Computed values

- PtGe (F-43m): r²SCAN+rVV10 formation energy per atom -0.14 eV atom⁻¹; vs measured: PtGe (Pnma): formation enthalpy -91 kJ/mol, or -0.47 eV per atom (by direct synthesis calorimetry)
- MnP-type nickel monosilicide (Pnma, #62): PET-OMat-S (machine-learned potential) formation energy per atom -0.48 eV atom⁻¹; vs measured: formation enthalpy -0.447 eV/atom
- In2TeS (R-3m), at 0.5 GPa: PBEsol+D3(BJ) calculated electronic band gap 0.00 eV
- Ni5CoO8 (F-43m, #216): PBE+U volume 10.1 Å3/atom
- CdHg5Te6 (P31m), +0.75% shear strain between [1-100] and [0001]: PBEsol calculated electronic band gap 0.00 eV
- quartz (silica) (P3_221, #154), +0.75% (11-20) biaxial strain: PET-MAD-S 1.6 (machine-learned potential) strain energy Es 0.466 meV/atom, mean biaxial stress (tension positive) 0.798 GPa
- rutile vanadium dioxide, +0.75% (110) biaxial strain: CHGNet 0.3.0 (machine-learned potential) (remark: doubtful: it relaxed to a cell whose proportions differ from the given one's by over 8%) volume 10.4 Å3/atom; vs measured: unstrained VO2 (P42/mnm): volume 9.77 Å³/atom (diffraction)
- ordered In0.5Ga0.5AlO3 (Cm, #8): MACE-MPA-0 (machine-learned potential) (remark: without LO-TO splitting) highest Γ-point phonon frequency 718 cm^-1
- ScCuF4 (Cmmm, #65), pressure: 1 GPa: PBEsol unit-cell parameter a 6.698 Å, unit-cell parameter b 7.293 Å, c-axis lattice parameter 3.226 Å, calculated density 3.887 g cm⁻³, mean NN distance 2.029 Å, average nearest-neighbor distance at the 6-coordinate Sc site 2.032 Å
- Zr2CN (P4/mmm): PBEsol D(E) averaged from about 0.2 eV below to about 0.2 eV above EF 0.249 states/eV per atom, mean magnitude of the group velocity on the Fermi surface 7.997 10⁵ m/s
- ordered Sn1.5Ge0.5C (I-4m2, #119): PET-MAD-S 1.6 (machine-learned potential) GH 44.85 GPa, Young's modulus E in the Hill approximation 116.2 GPa, c11 155.2 GPa, c12 52.05 GPa, c13 73.34 GPa, c33 143.2 GPa
- Cu2BaO2 (I4_1/amd, #141), -3% (100) biaxial strain: r2SCAN hole conductivity effective mass (directional harmonic mean) 0.841 mₑ, strain energy Es 15.59 meV/atom, mean biaxial stress (tension positive) -5.137 GPa
- PtSn3Se8 (P-3m1, #164), -1.6% (0001) biaxial strain: r²SCAN+rVV10 strain along the (0001) plane normal 1.864 %
- thallium iodide, ultrathin sheet, +1.5% equibiaxial in-plane strain: PBEsol ionization energy 5.26 eV
- PbGe2SnTe5 (P3m1, #156), P3m1 ordering, 40% unlike pairs: rev-vdW-DF2 unit-cell parameter a 4.269 Å, c-axis lattice parameter 17.29 Å, calculated density 6.750 g cm⁻³, mean NN distance 2.971 Å
- PtIrGe2 (Pmc21), +1.6% biaxial strain in the (001) plane, other dimensions held: PBEsol mean NN distance 2.482 Å, distance from iridium to the closest atom in its first coordination shell 2.480 Å, distance from Ir to its farthest first-shell neighbor 3.131 Å
- germanium selenide, ultrathin sheet: PBE ionization energy 4.58 eV
- Y2MgO4 (I4/mmm, #139): r2SCAN formation energy per atom -3.46 eV atom⁻¹
- Ga2InN3 (Cmc2_1, #36): PBEsol volume 12.6 Å3/atom
- V2Sn2S7Se (P3m1): PET-OMat-S (machine-learned potential) (remark: doubtful: it includes the strain energy of another functional's geometry) formation energy per atom -0.50 eV atom⁻¹
- CoNiSi (F-43m, #216): revPBE mean magnitude of the group velocity on the Fermi surface 2.611 10⁵ m/s
- Zn6SSe5 (Cm, #8): r2SCAN average nearest-neighbor distance at the 4-coordinate Zn site 2.433 Å
- SnSSe, ultrathin sheet: PBE mean NN distance 2.657 Å, thickness excluding van der Waals radii 3.075 Å, unit-cell parameter a 3.784 Å, average nearest-neighbor distance at the 6-coordinate Sn site 2.672 Å
- In6P3AsSb2 (Pm, #6): PBEsol calculated electronic band gap 0.00 eV